First-principles data

Na₁₀AsPO₈Te₂ (P4̄m2, no. 115) was studied in HSE06 hybrid DFT (remark: doubtful), where its orientationally averaged effective hole mass (harmonic average) equals 1.711 m_0.

Within PBEsol+D3(BJ), the (010) surface of ordered Hg₀.₂₅Zn₀.₇₅Te (Cm, no. 8) (10.9 Å film) is found to have a conduction band minimum below the vacuum level of 3.71 eV.

Within GGA-PBEsol, the (010) surface of Sr₂SiO₄ (Fddd, no. 70) (12.7 Å film) is found to have a conduction band minimum below the vacuum level of 2.34 eV.

Within GGA-PBEsol, a Zn substitutional on Ag (next to 4 Ag and 8 Al) in Ag-Al compound Ag₃Al₅ (P4̄m2, no. 115) (1 in 12) is found to have a substitution energy E_sub of 0.17 eV.

BeAg₂SnS₄ (beryllium silver tin sulfide) (I4̄, no. 82) was studied in SCAN (remark: doubtful: it includes the strain energy of another functional's geometry), where its ΔEf equals -0.54 eV/atom.

Within HSE06 hybrid DFT, Au₆In₃Sb₂ (gold indium antimonide) (P2₁/c, no. 14) (remark: doubtful: it includes the strain energy of another functional's geometry) is found to have a ΔEf of -0.08 eV/atom.

A Li substitutional on Co in Co₂FeSi (cobalt iron silicide) (Fm3̄m, no. 225) (1 in 16) was studied in GGA-PBEsol, where its DOS near EF (about ±0.4 eV) equals 1.023 states/eV per atom, its spin polarization near the Fermi level equals -63.75 %, its total magnetic moment per cell equals 40.5 μ_B and its largest local spin magnetic moment μ_spin equals 2.720 μ_B.

Within PBEsol+DMFT, Hf4VN4 (I4/m) is found to have a maximum long-time d-shell magnetic moment in the paramagnetic phase of 0.623 μ_B, a largest instantaneous d-shell magnetic moment of 1.912 μ_B and a ratio of the quasiparticle effective mass to the band mass of 1.427.

A neutral native As interstitial in ordered InP₀.₂₅As₀.₂₅Sb₀.₅ (I4̄2m, no. 121) (32-atom cell, from the pure elements) was studied in BEEF-vdW (remark: doubtful: it includes the strain energy of another functional's geometry), where its formation energy equals 2.30 eV.

Within HSE06 hybrid DFT, neutral antisite Cd on the Zn sublattice (site 3 of 3) in Cd₃HgZn₃S₇ (cadmium mercury zinc sulfide) (R3m, no. 160) (42-atom cell) is found to have a computed widest band gap in the vicinity of the Fermi level of 1.677 eV and a computed HOMO-LUMO energy gap ΔEHL of 1.677 eV.

Within r2SCAN+rVV10+SOC, the W-Rh compound WRh₅ (P6̄2m, no. 189) is found to have a DOS near EF (about ±0.4 eV) of 0.983 states/eV per atom.

A C substitutional on P (site 6 of 7) in ordered Ga₀.₅Al₀.₅P₀.₈₇₅As₀.₁₂₅ (Cm, no. 8) (1 in 21) was studied in r2SCAN meta-GGA, where its substitution energy E_sub equals 2.55 eV.

A Se substitutional on S (5-fold site) in In₃S₄ (indium sulfide) (P1̄, no. 2) (1 in 20) was studied in r2SCAN+SOC (remark: doubtful: it includes the strain energy of another functional's geometry), where its substitution energy E_sub equals 0.15 eV.

S substituting for O (next to 3 Fe and 1 Zn) in Zn2VFe3O8 (R-3m) (1 in 16) was studied in BEEF-vdW, where its DOS near EF (about ±0.4 eV) equals 0.498 states/eV per atom, its spin polarization near the Fermi level equals -3.29 %, its total magnetic moment per cell equals 25.69 μ_B and its largest local spin magnetic moment μ_spin equals 3.780 μ_B.

Neutral antisite La on the Sc sublattice (next to 12 Al, 3 La and 1 Sc) in La-Sc-Al compound LaSc₃Al₈ (P3m1, no. 156) (36-atom cell) was studied in optB86b-vdW, where its DOS near EF (about ±0.4 eV) equals 0.579 states/eV per atom.

AlYCO (P6₃mc, no. 186) was studied in r2SCAN meta-GGA, where its ΔEf equals -1.88 eV/atom.

CrPS4 (C2/m) was studied in r2SCAN+rVV10, where its bulk elastic modulus equals 32 GPa.

A Se substitutional on Sb (site 2 of 3) in In₄Ga₃Sb₇ (indium gallium antimonide) (R3, no. 146) (1 in 14) was studied in BEEF-vdW (remark: doubtful: it includes the strain energy of another functional's geometry), where its substitution energy E_sub equals -0.59 eV.

Experiment gives AgCl (Fm-3m) a band gap of 3.25 eV. Within HSE06 hybrid DFT, AgCl (silver chloride) (R3m, no. 160) is found to have a computed widest band gap in the vicinity of the Fermi level of 2.765 eV and a computed HOMO-LUMO energy gap ΔEHL of 2.765 eV.

Within MS0, a (11-20) film of NaAcTe2 (about 9 Å thick ({110} on the underlying cubic axes), with Bi for the outermost Ac) is found to have a conduction band minimum below the vacuum level of 3.86 eV.

GaBaGeSb₃ (P2₁/m, no. 11) was studied in PET-OMat-S (machine-learned potential), where its ΔEf equals -0.27 eV/atom.

the Pd-Ag-Cu compound Pd₂AgCu₃ (P4/mmm, no. 123) was studied in GGA-PBEsol, where its DOS near EF (about ±0.2 eV) equals 0.249 states/eV per atom, its Voigt–Reuss–Hill shear modulus equals 47.03 GPa, its Young's modulus E in the Hill approximation equals 129.0 GPa, its second-order elastic constant C11 equals 181.1 GPa, its second-order elastic constant C12 equals 163.4 GPa and its second-order elastic constant C13 equals 155.4 GPa.

ScSb₅Se₆Te₃ (Cm, no. 8) was studied in rVV10, where its electron effective mass m* equals 0.23 m_0.

Experimentally, KAsF6 (R-3m) has a volume of 14.11 Å³/atom (diffraction). Within PET-MAD-S 1.6 (machine-learned potential), KAsF6 (R-3m) is found to have a mean atomic volume of 13.9 A^3/atom.